First-principles data

| Compound | Space group | System | lab value | Theory | Remark | Result |
|---|---|---|---|---|---|---|
| Hf-Ti-Mn-Rh compound HfTiMnRh | #99 | (110) face, film 4.4 angstroms in thickness | - | r2SCAN+SOC | doubtful | DOS within ~0.2 eV of EF 1.018 states/eV per atom; maximum local spin moment 3.222 Bohr magnetons; largest magnitude of the atomic orbital moment μL 0.031 Bohr magnetons |
| Fe2Co | - | (001) film, about 12 Å thick ({110} on the underlying cubic axes) | - | vdW-DF-C09 | - | DOS within ~0.2 eV of EF 0.891 states/eV per atom; spin polarisation near the Fermi level -46.49 %; maximum local spin moment 2.671 Bohr magnetons |
| La3CuAl3Si2 (lanthanum copper aluminum silicide) | #189 | - | - | r²SCAN | - | length of lattice vector a 7.231 Å; cell parameter along the c axis 4.391 Å; density 5.156 g/cm³; average nearest-neighbor distance 2.835 Å; mean separation ⟨d⟩ between copper and its 9 closest neighbors 2.805 Å |
| Sc-Au-Ag-Ga compound Sc4Au2AgGa | #166 | (11-20) face, film 7.1 angstroms in thickness | - | HSE06 | - | work function 3.78 eV |
| Cr4AuGeC2 | P-6m2 | (11-20) surface, 7.2 Å film | - | PBEsol | - | total magnetic moment per atom 0.46 μB per atom |
| (110) ordered Hf0.5Zr1.5Au surface | #99 | film 6.9 angstroms in thickness | - | PBEsol | - | calculated VBM–CBM gap 0.00 eV |
| ordered Sn0.6Ge0.4 | #74 | - | - | PBEsol | - | isotropic aggregate VP 3.835 km/s; shear sound speed (polycrystalline) 2.111 km/s; elastic Debye temperature θD 225.7 K |
| ordered In2S1.5Se1.5 | #8 | chlorine-on-selenium substitution (site 2 of 3), on 1 of 9 sublattice sites | - | r²SCAN | - | calculated widest DOS gap near the Fermi level EF 1.095 eV; calculated energy gap between occupied and unoccupied states 0.000 eV |
| stannite Cu2HgSiTe4 | I-42m | Bi substituting for Te, 1 in 16 | - | HSE06 | - | calculated widest DOS gap near the Fermi level EF 0.356 eV; calculated energy gap between occupied and unoccupied states 0.000 eV |
| Au4Sn2Sb (gold tin antimonide) | #11 | gallium-on-gold substitution (7-fold site), on 1 of 16 sublattice sites | - | OFR2 | - | DOS within ~0.4 eV of EF 0.444 states/eV per atom |
| Ir-Co-Ni compound IrCo3Ni2 | #156 | - | - | r²SCAN | - | total magnetic moment per atom 1.26 μB per atom |
| Mn3Ge (manganese germanide) | #221 | (311) face, film 5.4 angstroms in thickness | - | PBEsol | doubtful | E_surf 2.31 J m⁻² |
| Cd6SeTe5 | #146 | copper-on-cadmium substitution (site 4 of 4), on 1 of 12 sublattice sites | - | r²SCAN | doubtful | total magnetic moment per cell 0.484 Bohr magnetons; maximum local spin moment 0.115 Bohr magnetons |
| ordered Ag2CdSnTe3.5Se0.5 | #1 | near pair | - | PET-OMAD-S+D3(BJ) (machine-learned potential) | - | pair interaction energy E_int (negative values indicate attraction) -0.010 eV |
| InSbSTe2 | #6 | two-dimensional structure, 2L | - | r2SCAN+D3(BJ)-ATM+SOC | doubtful | ionisation energy 5.47 eV |
| HfZrO4 | I41/amd | neutral Zr-on-Hf antisite, 24-atom cell | - | r²SCAN | - | mean radial displacement of the defect's first coordination shell (positive outward) 0.015 Å; maximum atomic displacement in the host lattice 0.015 Å |
| (110) W3GeSi5 surface | #107 | film 9.1 angstroms in thickness | - | HISS | - | DOS within ~0.2 eV of EF 0.303 states/eV per atom |
| FeB2 | P63/mmc | (10-10) surface, 7.2 Å film | - | PBEsol | - | total magnetic moment per atom 0.08 μB per atom |
| cubic zirconium pyrovanadate | #205 | - | optical gap = 2.05 eV (ceramic, 298 K, UV-vis absorption) | SCAN0 | - | calculated widest DOS gap near the Fermi level EF 5.090 eV; calculated energy gap between occupied and unoccupied states 5.090 eV |
| Rb2GeCl4Br2 | #139 | neutral vacancy on the germanium sublattice, 36-atom cell, chemical potentials of the pure elements | - | BLYP+D3 | doubtful: it includes the strain energy of another functional's geometry | ΔEf 5.66 eV |
| Ti-Nb-Al compound Ti2NbAl3 | #65 | neutral vacancy on the titanium sublattice, 36-atom supercell | - | HSE06 | - | DOS within ~0.4 eV of EF 0.528 states/eV per atom |
| Ca3SnGe5P6 | #8 | - | - | r2SCAN+rVV10 | - | atomic volume 21.1 Å³/atom |
| AlB2-type VB2 | P6/mmm | Lu substituting for V, 1 in 8 | - | optB88-vdW+U | - | DOS within ~0.4 eV of EF 0.386 states/eV per atom |
| Ti3Si (titanium silicide) | #223 | - | - | LDA (VWN) | - | DOS within ~0.4 eV of EF 1.451 states/eV per atom |
| caesium silver iron chloride double perovskite | - | - | a = 10.202 Å (cubic double perovskite) | HSE06 | not the ground state | length of lattice vector a 10.38 Å; density 3.814 g/cm³; average nearest-neighbor distance 2.698 Å; shortest interatomic distance 2.406 Å |
| Ba5Ta4O15 (barium tantalum oxide) | #164 | copper-on-tantalum substitution (3-fold site), on 1 of 4 sublattice sites | undoped Ba5Ta4O15 (P-3m1): band gap = 4.5 eV (powder, diffuse reflectance) | AM05 | - | calculated widest DOS gap near the Fermi level EF 2.551 eV; calculated energy gap between occupied and unoccupied states 0.198 eV |
| PbAl2ZrO6 (lead aluminum zirconium oxide) | #164 | (11-20) face, film 3.4 angstroms in thickness | - | HISS+SOC | - | calculated smallest valence-to-conduction band gap at the same k-point 4.171 eV |
| Ni8In3AuZn4 | Immm | - | - | PET-OMat-S (machine-learned potential) | - | ΔEf -0.14 eV/atom |
| (010) Y2SSe2 surface | #71 | film 5.6 angstroms in thickness | - | r²SCAN | - | electron affinity χ 3.78 eV |
| U-Pt-In compound U2Pt2In | #136 | (100) face, film 7.4 angstroms in thickness | - | PBEsol | doubtful | total magnetic moment per atom 0.48 μB per atom |
| Fe-Co-Al compound Fe4CoAl5 | #123 | neutral oxygen interstitial defect, 40-atom supercell | - | PBEsol | - | spin polarisation near the Fermi level -42.93 %; total magnetic moment per cell 11.17 Bohr magnetons; maximum local spin moment 1.338 Bohr magnetons |
| (001) ordered Sn0.4Ge0.2Si0.4 surface | #12 | 11.5 Å thick hydrogen-passivated film | - | PBEsol | - | calculated smallest valence-to-conduction band gap at the same k-point 0.360 eV |